First-principles data

Compound & Space group & Case & Method & Remark & Result & expt. \\
\hline
Si$_{3}$C$_{2}$Ge & P3m1 & - & DFT (LDA) & - & density of states within about 0.4 eV of the Fermi level 0.191 states/eV per atom & - \\
La2Ti2SiO9 & C2/m & neutral O vacancy (site 7 of 7), 28-atom cell & DFT (PBEsol) & doubtful & net spin moment of the cell 0.499 μB; largest spin moment on one atom 0.081 μB & - \\
PdCoO$_{2}$ delafossite & - & (11-20) slab, slab thickness = 8.4 Å & DFT (PBE) & - & work function 4.48 eV & PdCoO2 (R-3m): work function = 7.8 eV (single crystal, (0001) face, scanning tunnelling microscopy) \\
BiAsSeTe$_{2}$ & - & atomically thin sheet & DFT (r2SCAN) & doubtful & ionization energy 5.75 eV & - \\
Ba$_{2}$SrCaTi$_{4}$O$_{12}$ & I4/mmm & - & PBEsol+U & - & calculated band gap 1.99 eV & - \\
PbSi$_{3}$C$_{4}$ & P3m1 & - & PET-OMat-S (machine-learned potential) & - & elastic constant C44 99.84 GPa; Poisson's ratio (Hill average) 0.200; longitudinal speed of sound in a polycrystal 7.566 km/s; transverse speed of sound in a polycrystal 4.633 km/s; elastic Debye temperature 659.2 K & - \\
face-centered cubic Co & - & (110) slab, slab thickness = 7.5 Å & DFT (PBE) & - & mean distance to the nearest neighbour 2.375 Å; distance between the film's outermost nuclei 5.957 Å; shortest distance between two atoms 2.362 Å & - \\
chalcopyrite CuInSe$_{2}$ & - & - & MACE-MPA-0 (machine-learned potential) & - & volume 25.4 Å³ per atom & volume = 24.26 Å³/atom (diffraction) \\
B3P2N & Cmc21 & - & DFT (PBEsol) & doubtful: it includes the strain energy of another functional's geometry & formation energy -0.49 eV per atom & - \\
In$_{2}$TeSe & - & atomically thin sheet & DFT (PBE) & - & lattice constant a 4.219 Å; height between the outermost atoms 5.473 Å & - \\
WMoS$_{2}$Se$_{2}$ & Cm & - & HSE06@PBE & - & calculated widest gap near the Fermi level 1.234 eV; calculated gap between filled and empty levels 1.234 eV & WMoS2Se2 (alloy, P63/mmc): optical gap = 1.74 eV (nanostructure, UV-Vis absorbance) \\
In$_{3}$Ga$_{2}$AlN$_{6}$ & P3m1 & Fe$_\text{Ga}$ defect (site 2 of 2), on 1 of 6 sublattice sites & DFT (PBEsol) & doubtful: the moment doesn't fit the electron count, so bands are partly filled on this k-mesh & net spin moment of the cell 4.875 μB; largest spin moment on one atom 3.339 μB & - \\
HfTiO$_{4}$ & Pmc2$_{1}$ & - & DFT (PBE) & - & volume 18.8 Å³ per atom & - \\
InGaMgO$_{4}$ & R3m & Pb$_\text{In}$ defect, on 1 of 4 sublattice sites & PBE+D3(BJ) & doubtful: it includes the strain energy of another functional's geometry & substitution energy 2.17 eV & - \\
Rb$_{2}$CaH$_{4}$ & - & thin (001)-oriented layer, thickness ≈ 15 Å, Cl substituted for the outermost H & DFT (PBEsol) & - & electron affinity 1.75 eV & - \\
Li$_{4}$SiCPN$_{3}$ & Amm2 & - & DFT (PBEsol) & doubtful: the cell and its end members may not have kept one structure & energy of mixing from Li4C2PN3 and Li4Si2PN3 in the Amm2 structure 21.00 meV/atom & - \\
Fe$_{3}$Al & Fm-3m & - & WC & - & largest spin moment on one atom 2.289 μB & ordered moment = 1.46 μB (D03, for Fe, Fe1 site) \\
TaVO$_{5}$ & Pmc2$_{1}$ & - & DFT (r2SCAN) & - & density 6.237 g/cm³; mean distance to the nearest neighbour 1.814 Å; lattice constant a 3.626 Å; lattice constant b 7.032 Å; lattice constant c 6.513 Å; mean distance from V to its 6 nearest neighbours 1.987 Å & - \\
α-GeSe & Pnma & atomically thin sheet, thickness 1 layer & DFT (LDA) & - & cleavage energy 0.41 J/m² & - \\
AlCl3 & C2/m & - & PBE+D3(BJ) & - & lattice constant a 5.932 Å; lattice constant b 10.27 Å; lattice constant c 6.166 Å; density 2.483 g/cm³; mean distance to the nearest neighbour 2.329 Å; β of the conventional cell 108.2 ° & a = 5.914, b = 10.234, c = 6.148 Å (diffraction structure refinement, on the paper's own axes), density = 2.48 g/cm³ (298 K) \\
rhombohedral perovskite CsGeBr$_{3}$ & - & Al$_\text{Ge}$ defect, on 1 of 7 sublattice sites & DFT (PBE) & doubtful: it includes the strain energy of another functional's geometry & substitution energy -0.17 eV & - \\
Ga$_{2}$Al$_{2}$NAs$_{3}$ & Pm & - & DFT (PBE) & - & density 4.417 g/cm³; mean distance to the nearest neighbour 2.218 Å; lattice constant a 6.635 Å; lattice constant b 3.879 Å; lattice constant c 6.681 Å; β of the conventional cell 109.1 ° & - \\
Sn$_{2}$GeSi$_{5}$ & Amm2 & Si$_\text{Ge}$ (q = 0) defect, 32-atom supercell, referenced to the pure elements & DFT (PBEsol) & - & formation energy 0.04 eV & - \\
Mg$_{2}$MnB$_{6}$ & C2/m & H$_\text{i}$ (q = 0) defect, 27-atom supercell, referenced to the pure elements & MACE-MPA-0 (machine-learned potential) & - & formation energy 0.99 eV & - \\
beta-Nb$_{2}$N & - & (10-10) slab, slab thickness = 9.1 Å & DFT (PBEsol) & - & work function 3.85 eV & - \\
hexagonal diamond (C) & - & (10-11) slab, film thickness: 6.8 Å, termination: H & DFT (PBE) & - & electron affinity 0.84 eV & - \\
MnFePd$_{3}$Ni$_{3}$ & Pmmm & Li$_\text{Pd}$ defect (next to 4 Mn, 4 Ni and 4 Pd), doped with 8.33% lithium & DFT (PBEsol) & - & density of states within about 0.4 eV of the Fermi level 0.722 states/eV per atom; spin polarisation near the Fermi level -27.33 %; net spin moment of the cell 37.78 μB; largest spin moment on one atom 3.623 μB & - \\
ZrSiSe & P4/nmm & (100) slab, slab thickness = 3.6 Å & DFT (r2SCAN) & - & work function 4.74 eV & - \\
GaAl$_{4}$N$_{5}$ & R3m & O$_\text{N}$ defect (site 1 of 5), doped with 20% oxygen & DFT (PBE) & doubtful & net spin moment of the cell 0.000 μB; largest spin moment on one atom 0.000 μB & - \\
beta′-AgCd & - & (110) slab, slab thickness = 11.7 Å & DFT (r2SCAN) & - & density of states within about 0.2 eV of the Fermi level 0.357 states/eV per atom & - \\
ScAlO$_{3}$ & C2/m & - & MACE-MPA-0 (machine-learned potential) & - & volume 10.6 Å³ per atom & ScAlO3 (Pnma): volume = 9.30 Å³/atom (293 K, diffraction) \\
WMo$_{2}$S$_{6}$ & Cm & atomically thin sheet, 2-layer stack & optB88-vdW & doubtful & electron affinity 4.24 eV & - \\